Task: estimate the PBE0@PBE result for CdZnMo$_2$O$_8$ [P2, No. 3] (biaxially strained by +0.8% in the (100) plane).
Answer: theoretical minimum direct band gap 4.732 eV

Task: estimate the hybrid DFT (HSE06) result for SiO$_2$ [P6$_3$22, No. 182].
Answer: theoretical bandgap 7.16 eV
As measured, SiO2 (hexagonal, P3121) has a band gap of 8.9 eV (direct).

Q: What does DFT-PBE give for Y$_3$Fe$_2$Si$_3$ [Cmcm, No. 63]?
A: The lattice parameter a is 4.079 angstrom, the length of lattice vector b is 10.55 angstrom and the lattice parameter c is 13.61 angstrom.

Task: estimate the DFT-PBEsol result for MgZn$_2$O$_3$ [P3m1, No. 156].
Answer: heat of formation -1.87 eV/atom

Task: estimate the DFT-PBEsol result for SnGeCS [R3m, No. 160] (under 8 GPa pressure).
Answer: V/N 17.1 Å³ per atom

Task: estimate the PET-MAD-S 1.6 (machine-learned potential) result for Al$_5$NP$_2$As$_2$ [R3m, No. 160].
Answer: heat of formation -0.61 eV/atom

Q: What does GFN1-xTB (tight binding) give for Ga$_3$NO$_3$ [R$\bar{3}$m, No. 166] (-1% uniaxial strain parallel to [11$\bar{2}$0])?
A: The strain energy per atom is 0.594 meV per atom and the uniaxial stress (tension positive) is -1.706 GPa.

Q: What does DFT (LDA) give for TiTaSi$_4$ [P2$_1$/m, No. 11] (ordered, space group P21/m, 33% unlike pairs)?
A: The crystallographic density D$_x$ is 6.705 g/cm^3, the ⟨d$_{NN}$⟩ is 2.483 angstrom, the lattice parameter a is 6.997 angstrom, the length of lattice vector b is 3.555 angstrom, the lattice parameter c is 7.019 angstrom and the β (conventional cell) is 104.6 degrees.

Task: estimate the DFT-PBEsol result for Fe$_6$PtNi [P4/mmm, No. 123].
Answer: electronic DOS in a window of about ±0.2 eV centered on the Fermi energy 0.995 states/eV per atom, spin polarisation in the vicinity of the Fermi level -54.73 % and highest spin moment of any atom 2.684 μB

Q: What does DFT-PBEsol give for SnSi$_2$GeO$_8$ [P1, No. 1]?
A: The conduction-band effective mass is 0.62 m_e.

Q: What does PET-OMat-S (machine-learned potential) give for GeSi$_3$ [P$\bar{4}$m2, No. 115] (biaxially strained by -1.5% in the (001) plane) (remark: without LO-TO splitting)?
A: The maximum zone-center phonon frequency (no LO-TO splitting) is 489 cm⁻¹.
In the lab, Si0.75Ge0.25 (diamond-type random alloy, Fd-3m) shows a highest zone-centre phonon of 502 cm⁻¹ (film, 300 K, Raman scattering).

Task: estimate the HSE06@PBE result for SnSi$_3$Ge$_4$ [P$\bar{4}$m2, No. 115] (-0.8% uniaxial strain parallel to [001]) (remark: doubtful: the step to a band edge, which was taken from another method's bands, may not hold here).
Answer: theoretical bandgap 0.80 eV